Calculated properties

Measurements on unstrained MgSe (zinc blende, F-43m) find a band gap of 4.05 eV (300 K). With DD-RSH-CAM, we obtain for B3 MgSe (ε_biax = -2.4% in the (111) plane) a calculated direct gap Eg,dir of 4.299 eV.

Calculations on In₇PAs₆ (space group R3m) (P = 6 GPa) with r²SCAN+D3(BJ)-ATM yield a calculated band gap of 0.68 eV.

With GW (G₀W₀@HSE06), we obtain for Ga₂InAs₃ (space group I4̄m2) a calculated band gap of 1.14 eV.

Calculations on SrMgS2O8 (space group R-3) with DFT (LDA) (remark: doubtful: it includes the strain energy of another functional's geometry) yield a ΔHf of -2.48 eV/atom.

With MACE-MPA-0 (machine-learned potential), we obtain for HfSnSiGeO₇ (space group P1) a cell volume per atom of 13.6 Å³/atom.

Calculations on InSc₃O (space group Pmmm) with MACE-MPA-0 (machine-learned potential) yield a ΔHf of -1.45 eV/atom.

With MACE-MPA-0 (machine-learned potential), we obtain for Ga₂In (space group R3̄m) (remark: doubtful: it relaxed to a cell whose proportions differ from the given one's by over 8%) a ΔHf of 0.08 eV/atom.

With hybrid DFT (HSE06), we obtain for thortveitite-type Y₂Si₂O₇ (+1.5% biaxial strain in (100), no Poisson relaxation) a calculated band gap of 6.50 eV.

With DFT (PBEsol), we obtain for Au₄NaKRb₂Se₂S₂ (space group Imm2) an orientationally averaged effective hole mass (harmonic average) of 0.807 m₀ and a maximum phonon frequency at Γ (simulation cell) of 336.2 cm⁻¹.

Calculations on Ba₅Sb₂OSe (space group P4/mmm) with MACE-MPA-0 (machine-learned potential) yield a cell volume per atom of 38.0 Å³/atom.

With PET-MAD-S 1.6 (machine-learned potential), we obtain for CaCs₂I₃Cl (space group Immm) a bulk modulus B of 13 GPa.

Calculations on NaPS₂ (space group C2/c) with DSH yield a calculated band gap of 2.38 eV.

With hybrid DFT (HSE06), we obtain for AlGa₄As₃N₂ (space group C2) (P = 4 GPa) a calculated direct gap Eg,dir of 1.682 eV.

With DFT (PBEsol), we obtain for AlIn₃P₄ (space group I4̄2m) (ε_biax = -2.4% in the (100) plane) an E_strain of 8.816 meV per atom and an avg. in-plane stress (+ = tension) of -2.510 GPa.

Calculations on MoWAl₂ (space group P4mm) with DFT (PBEsol) yield a bulk modulus B of 186 GPa.

With DFT (PBEsol), we obtain for Ni₃W (space group Pm3̄m) a Debye temperature ΘD from the average sound velocity of 342.4 K.

Calculations on MgMnCo2 (space group P4/mmm) with PET-OMat-S (machine-learned potential) yield an arithmetic mean of the Voigt and Reuss shear moduli of 75.93 GPa, a VRH-averaged elastic modulus E of 190.5 GPa, a C11 of 221.6 GPa, a C12 of 109.9 GPa, a C13 of 87.62 GPa and a C33 of 169.1 GPa.

Calculations on InGa3AsSb3 (space group R3m) (-4.5% biaxial strain in the (0001) plane, other dimensions held) with DFT (r2SCAN) yield a density of states within about 0.2 eV of the Fermi energy of 0.040 states/eV per atom, an E_strain of 52.24 meV per atom and an avg. in-plane stress (+ = tension) of -7.140 GPa.

With DFT (PBEsol), we obtain for GaBi₂O₄F (space group C2/m) a bulk modulus B of 102 GPa.

Calculations on SnIn₂MgN₄ (space group I4̄2m) (keeping the MgGa₂SnN₄ lattice) with DFT (r2SCAN) (remark: doubtful) yield an ε∞ (isotropic average) of 5.971 and an orientationally averaged refractive index in the long-wavelength limit of 2.444.

Calculations on AlTaTi₆C₄ (space group P6̄m2) with DFT (r2SCAN) yield a calculated band gap of 0.00 eV.

Calculations on MgCaSrTeO₆ (space group Cm) with r²SCAN+D3(BJ)-ATM yield an ε∞ (isotropic average) of 3.459 and an orientationally averaged refractive index in the long-wavelength limit of 1.860.

Calculations on Zn₃CdMgSe₅ (space group R3m) with DFT (r2SCAN) yield an effective mass of electrons of 0.13 m₀.

Calculations on Mg₅SSe₄ (space group R3m) with LAK yield an orientationally averaged effective hole mass (harmonic average) of 0.769 m₀.

With hybrid DFT (HSE06), we obtain for WNb₂ZrP₄ (space group Pmm2) (keeping the TaNb₂WP₄ lattice) a calculated band gap of 0.00 eV.

With DFT (PBEsol), we obtain for Ga₃Ti₂N₅ (space group Imm2) a Debye temperature ΘD from the average sound velocity of 559.6 K.

With hybrid DFT (HSE06), we obtain for ZrPt3Si2 (space group P6/mmm) (on the lattice of ZrCo3Si2) (remark: without LO-TO splitting) a maximum zone-center phonon frequency (no LO-TO splitting) of 696 cm⁻¹.

With PET-OMat-S (machine-learned potential), we obtain for CaLaAg4 (space group Imm2) a bulk modulus B of 52 GPa.

In experiments on Nb3LiO8 (P21/c), the band gap is 3.71 eV (powder, diffuse reflectance). Calculations on Nb₃LiO₈ (space group C2/c) with hybrid DFT (HSE06) yield a calculated band gap of 4.37 eV.

Measurements on unstrained BaSi2 (P-3m1) find a volume of 25.20 Å³/atom (diffraction). Calculations on cubic BaSi₂ (ε_biax = -1.2% in the (001) plane) with PBEsol+D3(BJ)-ATM+SOC yield a cell volume per atom of 23.5 Å³/atom.

Calculations on BiInRb₂I₆ (space group R3̄) (ε_biax = -2.4% in the (112̄0) plane) with DFT (r2SCAN) (remark: without LO-TO splitting) yield a maximum zone-center phonon frequency (no LO-TO splitting) of 113 cm⁻¹.

With r²SCAN+rVV10, we obtain for GaIn₄As₃Sb₂ (space group R3m) (+1.5% biaxial strain in (112̄0), no Poisson relaxation) an E_strain of 5.013 meV per atom and an avg. in-plane stress (+ = tension) of 1.776 GPa.